| Crystal | Symmetry | Case | lab value | Method | V/N [Å3/atom] |
|---|---|---|---|---|---|
| PbCO3 | R3m | - | PbCO3 (Pnma): volume = 13.54 Å³/atom (diffraction) | r2SCAN | 12.9 |
| ThOs2Ge2 | I4/mmm | - | - | PBEsol | 18.0 |
| SnGe3Si2N8 | Pm | +1.2% biaxial strain in the (001) plane | - | r2SCAN | 12.5 |
| Al5 Nb3 | Pmmm | - | - | PET-OMAD-S (machine-learned potential) | 16.1 |
| La1 Rh6 Sn4 Y1 | P6/mmm | - | - | PBE | 20.1 |
| Hf5 N6 Zr1 | P-6m2 | under biaxial strain of -2% in the (0001) plane | - | PBEsol | 11.2 |
| Ga5AlN6 | P31m | - | - | PBE | 11.6 |
| rock-salt ZrN | Fm-3m | - | volume = 11.99 Å³/atom (diffraction) | PBE | 12.1 |
| S1 Sb1 Se1 | C2/m | - | - | revPBE+D3(BJ) | 23.5 |
| L12 Pt3Fe | Pm-3m | - | volume = 14.42 Å³/atom (diffraction) | revPBE | 15.2 |
| Al1 C4 Si1 Ti6 | P-6m2 | ε_[1-100] = -1%, uniaxial | - | PBE | 12.3 |
| manganese aluminum | Pm-3m | - | - | MS2 | 12.5 |
| Al1 Cd1 In1 O4 | R3m | - | - | SevenNet-0 (machine-learned potential) | 12.7 |
| vacancy-ordered double perovskite cesium hexachlorostannate | Fm-3m | under biaxial strain of -0.75% in the (001) plane | unstrained Cs2SnCl6 (Fm-3m): volume = 30.77 Å³/atom (diffraction) | r2SCAN | 31.5 |
| ε-iron | - | - | Fe (Im-3m): volume = 11.70 Å³/atom (8 K, diffraction) | SevenNet-0 (machine-learned potential) | 10.3 |
| Cu3 Ga1 Mn2 | P6<sub>3</sub>/mmc | - | - | PBE | 13.4 |